Computed values

We ran DFT-PBE on Ba2SrTi3O9 (space group Cmmm) and found that its V/N is 13 Å³/atom.
We ran DFT-r2SCAN on RuS2 (ruthenium disulfide) (space group Pnnm, No. 58) and found that its a is 4.564 Å, its b is 5.648 Å and its length of lattice vector c is 3.579 Å.
We ran DFT-PBEsol on the (010) surface plane of RbTlTe (space group Pnma, No. 62) (7.7 Å thick film) and found that its average nearest-neighbor distance ⟨dNN⟩ is 3.208 Å, its z_max − z_min of the slab's atomic positions is 5.145 Å and its shortest interatomic distance is 2.984 Å.
When the (100) surface plane of Cd3Se2S (space group Imm2, No. 44) (6.5 Å thick film) is calculated with DFT-PBE, the average nearest-neighbor distance ⟨dNN⟩ is 2.563 Å, the z_max − z_min of the slab's atomic positions is 4.702 Å and the shortest interatomic distance is 2.492 Å.
We ran DFT-PBE on Zn(Mg)^{0} (site 2 of 2) in ordered Mg0.4Zn0.6O (space group R3m, No. 160) (30-site supercell) and found that its mean radial shift ⟨Δr⟩ of the defect's first neighbours (negative if inward) is 0.023 Å and its largest atomic shift in the host crystal is 0.041 Å.
We ran DFT-PBE on InGaO3 (space group R-3, No. 148) and found that its formation energy per atom is -1.7 eV/atom.
We ran DFT-PBEsol on monoclinic cobalt monogermanide (remark: doubtful: it includes the strain energy of another functional's geometry) and found that its formation energy per atom is -0.3 eV/atom.
When v(Bi)^{0} in Sr4Bi3 (space group I-43d, No. 220) (28-atom host supercell, Bi-rich regime) is calculated with DFT (LDA), the defect formation energy is 0.9 eV.
When Ti(Sb)^{0} in Ti4InC2Sb (space group P-6m2, No. 187) (32-atom supercell, referenced to the pure elements) is calculated with DFT-r2SCAN (remark: doubtful: it includes the strain energy of another functional's geometry), the defect formation energy is 0.7 eV.
We ran DFT-PBEsol on the (100) surface of Ru2GeSi (space group P21) (4.8 Å film) and found that its E_surf is 2.0 J m-2.
We ran WC on Ta2NbAsC2 (space group Pm, No. 6) and found that its density of states N(E) averaged over approximately EF ± 0.4 eV is 0.532 states/eV per atom.
We ran PET-OMAD-S (machine-learned potential) on Na2Ag3Cl5 (space group C2/m, No. 12) and found that its G_Hill is 11.94 GPa and its E_VRH is 32.60 GPa.
We ran PBE+D3(BJ) on a freestanding sheet of SnPtS4 (space group P2/m, No. 10) (3-layer) and found that its IP is 6.0 eV.
We ran DFT (LDA) on a freestanding sheet of ZrSSe (space group P-3m1, No. 164) (2-layer) and found that its cleavage energy is 0.2 J m-2.
We ran PBE0@PBE on a freestanding sheet of r-boron nitride (2-layer) and found that its computed VBM–CBM gap is 6.4 eV. Experimentally, BN (R3m) has an optical gap of 6.15 eV (film, 1 layer, 4 K, deep-UV reflectance contrast).
We ran DFT-HSE06 on the (11-20) surface plane of MgGeN2 (magnesium germanium nitride) (space group P3m1, No. 156) (8.1 Å thick film) and found that its IP is 5.7 eV.
When the (10-10) surface plane of Zr2NbC2N (space group P-3m1, No. 164) (8.4 Å thick film) is calculated with r²SCAN+SOC (remark: doubtful: it includes the strain energy of another functional's geometry), the E_surf is 3.5 J m-2.
We ran DFT-HSE06 on ScSbSe2Te (space group R3m) and found that its computed VBM–CBM gap is 0.8 eV.
When RhPt (space group P4/mmm, No. 123) is calculated with DFT-PBEsol, the V/N is 14 Å³/atom.
We ran DFT-r2SCAN on the (100) surface plane of Cs2NF (space group Imm2, No. 44) (5.6 Å thick film) (remark: doubtful: it includes the strain energy of another functional's geometry) and found that its E_surf is -1.2 J m-2.
We ran PBE0@PBE on v(S)^{0} (site 4 of 4) in ordered W0.25Mo0.75S2 (space group Pmm2, No. 25) (24-site supercell) and found that its computed widest DOS gap near the Fermi level EF is 1.480 eV and its computed E_LUMO − E_HOMO is 1.480 eV.
When Pt3Rh (space group Pm-3m, No. 221) is calculated with DFT-PBEsol (remark: doubtful: the average over energy may be far from the value at the Fermi level itself, and can even change the other way), the density of states N(E) averaged over approximately EF ± 0.4 eV is 1.579 states/eV per atom.
When the (11-20) surface plane of GaBAs2 (space group P3m1, No. 156) (9.3 Å thick film) is calculated with PET-OMat-S (machine-learned potential), the E_surf is 0.3 J m-2.
When the (110) surface plane of Ti2ZnSn (space group Pmmm, No. 47) (9.5 Å thick film) is calculated with DFT-PBE, the E_surf is 1.3 J m-2.